Calculated properties

RuMoN2 in #156
functional: PET-OMat-S (machine-learned potential)
remark: without LO-TO splitting
ω_max(Γ): 624 1/cm

VNiSi in #216
functional: rSCAN
net magnetic moment μ: 0.33 μB/atom

CaAg3 in #139
functional: PBE
remark: doubtful: it includes the strain energy of another functional's geometry
E_f: -0.20 eV/atom

Co7Cu in #12, uniaxial strain ε = -0.5% along [001]
functional: MEAM (force field)
cell volume per atom: 11.2 Å³/atom

ordered NiCl1.5Br0.5 in #12, +2% equibiaxial strain in (001)
functional: rev-vdW-DF2
lattice parameter along the a axis: 12.34 Å
lattice parameter b: 7.134 Å
unit-cell parameter c: 6.054 Å
crystal density: 3.989 g/cm³
average distance from each atom to its closest neighbor: 2.427 Å
shortest center-to-vertex distance in the Ni coordination polyhedron: 2.406 Å

zirconia in #137
functional: PBEsol
lowest q = 0 optical phonon frequency ν_opt (minus sign if imaginary): 115.1 1/cm

LuYAl2O6 in #155, +1.5% biaxial strain parallel to (10-10), zero out-of-plane strain
functional: PBEsol
remark: doubtful: the cells may differ in a second way, such as a distortion that only some of them made, so their differences needn't come from the stated change
strain energy: 4.940 meV per atom
avg. in-plane stress (+ = tension): 5.926 GPa

strontium stannate in #74, -1.5% equibiaxial strain in (001)
functional: MACE-MPA-0+D3(BJ) (machine-learned potential)
strain energy: 5.078 meV per atom
avg. in-plane stress (+ = tension): -4.128 GPa

ordered Si0.125Ge0.875 in #25
functional: PBE
longest Si bond length in the first coordination shell: 2.451 Å

beta-indium monoselenide in #194
functional: PBE+D3(BJ)
lowest q = 0 optical phonon frequency ν_opt (minus sign if imaginary): 10.52 1/cm

LiLuCr2O6 in #31
functional: PBE+U
largest local spin magnetic moment μ_spin: 2.200 μ_B

Ba2TiSnO6 in #225
functional: LDA
calculated energy band gap: 3.12 eV

fcc copper
functional: WC
cell volume per atom: 11.3 Å³/atom
measured: volume 11.81 Å³/atom (diffraction)

Cs2YAgCl6 in #123, P4/mmm atomic arrangement with 67% mixed pairs
functional: PET-OMat-S+D3(BJ) (machine-learned potential)
E − E(Fm-3m ordering): 27.83 meV per atom

IrNi3Si4 in Pm
functional: MACE-MPA-0 (machine-learned potential)
Voigt–Reuss–Hill shear modulus: 74.24 GPa
E_VRH: 194.3 GPa
VRH Poisson's ratio: 0.308
polycrystalline P-wave velocity: 5.857 km/s
shear sound speed (polycrystalline): 3.083 km/s
Debye temperature from elastic constants: 439.1 K

Bi2RuScO6 in R3
functional: MACE-MPA-0 (machine-learned potential)
cell volume per atom: 13.5 Å³/atom

HfNF in #216
functional: LDA
cell volume per atom: 10.8 Å³/atom

ordered Mg0.5Cd0.25Zn0.25O in #99, uniaxial strain ε = +1.6% along [110]
functional: MACE-MPA-0 (machine-learned potential)
cell volume per atom: 11.1 Å³/atom

lanthanum copper oxyselenide in #129, at the lattice parameters of LaCuOTe
functional: PET-OMAD-S+D3(BJ) (machine-learned potential)
remark: doubtful: it relaxed to a cell whose proportions differ from the given one's by over 8%; without LO-TO splitting
ω_max(Γ): 370 1/cm

BaTiO3 in Amm2, -1.5% uniaxial strain along [001]
functional: PBEsol
lattice parameter along the a axis: 3.983 Å
lattice parameter b: 5.677 Å
unit-cell parameter c: 5.621 Å
crystal density: 6.093 g/cm³
average distance from each atom to its closest neighbor: 2.076 Å
shortest center-to-vertex distance in the O coordination polyhedron: 1.879 Å
measured: BaTiO3 (Amm2): a = 3.99, b = 5.669, c = 5.682 Å (diffraction, on the paper's own axes); unstrained BaTiO3 (tetragonal, P4mm): density 6.02 g/cm³ (calculated from crystal structure)

InGa2P3 in #156, uniaxial strain ε = -2% along [0001]
functional: PET-OMat-S (machine-learned potential)
cell volume per atom: 22.4 Å³/atom

Pb2TiSnO6 in #123
functional: PBEsol
calculated lowest direct bandgap: 1.803 eV

ordered In0.5Ga0.5P0.625As0.375 in #8, uniaxial strain ε = +0.8% along [010]
functional: PBE
remark: doubtful: the gap is so narrow that the bands may be inverted
electron band mass: 0.03 mₑ

KYBiTaO6 in #99
functional: PBE+D3(BJ)
hole conductivity effective mass (directional harmonic mean): 1.103 mₑ